Formula & Symmetry & experimental value & Method & Remark & Result \\
\hline
ZnTi$_{4}$N$_{3}$ & P6$_{3}$/mmc & - & DFT-r2SCAN & metallic, and in good metals electrons carry most of the heat & electron thermal conductivity k$_{e}$ at room temperature (WF law) 11 W/(m·K); bulk-to-shear modulus ratio 1.61; longitudinal wave speed c$_{L}$ 8.15 km/s; transverse speed of sound 4.75 km/s; mean sound velocity v$_{m}$ 5.27 km/s; Debye temperature 701 K; minimum lattice thermal conductivity 2.0 W/(m·K) \\
Ti3MnN & Cmcm & - & DFT-r2SCAN & - & volume dependence of the magnetic moment, ∂ln m/∂ln V 1.12; incompressibility K 132 GPa \\
MnGa$_{2}$S$_{4}$ & I$\bar{4}$2m & MnGa2S4 (α, C2/c): density = 3.6 g/cm³ (X-ray density) & DFT-r2SCAN & - & energy above the convex hull 11 meV/atom; cohesive energy of the solid 3.87 eV/atom; ρ 3.54 g/cm3 \\
CsDy$_{2}$Cu$_{3}$S$_{5}$ & Cmcm & volume = 21.55 Å³/atom (diffraction) & DFT-r2SCAN & - & V/N 21 Å³/atom \\
BaBi(PO4)2 & P-3 & - & DFT-r2SCAN & - & number of electrons in occupied 3p states per P atom 1.1; centre of gravity of the occupied P 3p states with respect to the top of the valence band -5.29 eV; number of electrons in occupied 2p states per O atom 5.0; centre of gravity of the occupied O 2p states with respect to the top of the valence band -3.16 eV \\
NaPbCu$_{2}$Cl$_{6}$ & P1 & - & DFT-HSE06 & - & calculated direct band gap 0.30 eV \\
KPu$_{2}$Cl$_{7}$ & Cmmm & - & r2SCAN+rVV10 & - & V/N 32 Å³/atom \\
FePd2Au & P4/mmm & - & DFT-r2SCAN & - & real part ε$_{1}$ of the complex permittivity for 633 nm light -12; imaginary permittivity ε″ at 633 nm 31 \\
CaCuGe$_{2}$O$_{6}$ & C2/c & - & r2SCAN shifted to the HSE06 gap & - & n$_{b}$(589 nm) 1.74; n(589 nm) at 32° from the a axis 1.75; refractive index at 589 nm at 52° to the c axis 1.79 \\
SrNdCuS3 & Pnma & - & DFT-r2SCAN & - & modulus of rigidity 32.7 GPa; Young's modulus (Y) 82.0 GPa; Poisson's ratio ν 0.25; ρ 4.71 g/cm3; incompressibility K 53.9 GPa; A$_{U}$ 0.52 \\
SrAgNpTe3 & P21/m & - & r2SCAN+rVV10 & - & Bader volume averaged over Ag sites 21.4 Å^3; Bader volume averaged over Sr sites 20.8 Å^3; Bader volume averaged over Np sites 23.3 Å^3; Bader volume averaged over Te sites 43.3 Å^3 \\
KMgPO$_{4}$ & P2$_{1}$/c & - & DFT-r2SCAN & - & stiffness coefficient c$_{46}$ -3.2 GPa \\
BaLaInO$_{4}$ & Pca2$_{1}$ & - & DFT-r2SCAN & - & energy offset between the first and second valence bands 0.00 eV \\
Ti2Pd3Pt & Cmmm & - & DFT-r2SCAN & - & total DOS at the Fermi energy calculated with SOC 0.51 per eV per atom \\
PbFeO(BO3) & Pnma & - & r2SCAN+U & - & electron DOS mass m$_{de}$ 13 mₑ; conduction band effective density of states N$_{c}$ at room temperature 1.2e+21 cm⁻³; spacing of the two lowest conduction bands in the spin channel of the CBM 0.00 eV; hole effective mass 7.1 mₑ; hole DOS mass m$_{dh}$ 12 mₑ; hole effective density of states (Nv) at room temperature 1e+21 cm⁻³ \\
Cs$_{2}$Fe(CO$_{3}$)$_{2}$ & C2/m & - & r2SCAN+U & - & number of electrons in occupied 2p states per O atom 4.9; centre of gravity of the occupied O 2p states with respect to the top of the valence band -4.14 eV \\
InNbS$_{2}$ & P$\bar{6}$m2 & - & DFT-r2SCAN & - & resistivity–mean free path product along the worst axis 45.2 ×10⁻¹⁶ Ω m² \\
Mg$_{2}$Ag$_{3}$Ga & P2/m & - & DFT-r2SCAN & - & ΔE$_{f}$ -0.1 eV/atom \\
PdAu$_{2}$Zn$_{2}$ & R$\bar{3}$m & - & DFT-r2SCAN & - & resistivity–mean free path product along the worst axis 20.9 ×10⁻¹⁶ Ω m² \\
Na$_{3}$BaYb$_{2}$BiSb$_{2}$ & Amm2 & - & DFT-HSE06 & - & calculated direct band gap 1.13 eV; calculated band gap with SOC 0.66 eV; calculated E$_{g}$^dir (with SOC) 0.79 eV \\
Na$_{2}$Ag$_{3}$Zn & R$\bar{3}$m & - & DFT-r2SCAN & - & V/N 20 Å³/atom \\
GeIrSe & P21 & - & DFT-r2SCAN & - & electron mass 2° off the c-axis 0.94 mₑ; electron eff. mass (2° off the (100) normal) 2.0 mₑ; m$_{e}$*[010] 4.3 mₑ \\
Ti$_{3}$Pd$_{2}$Zn & Pmmm & - & DFT-r2SCAN & - & ΔE$_{f}$ -0.4 eV/atom \\
Hf$_{3}$MnIr$_{2}$ & Cmmm & - & DFT-r2SCAN & - & plasma frequency ω$_{p}$ 4.73 eV; √⟨v_F²⟩ 7.18 ×10⁵ m/s; ρ$_{0}$ × λ 15.9 ×10⁻¹⁶ Ω m²; minimum unscreened plasma frequency 3.38 eV; maximum plasma frequency 6.40 eV; product of resistivity and electron mean free path along the most favourable axis 8.66 ×10⁻¹⁶ Ω m² \\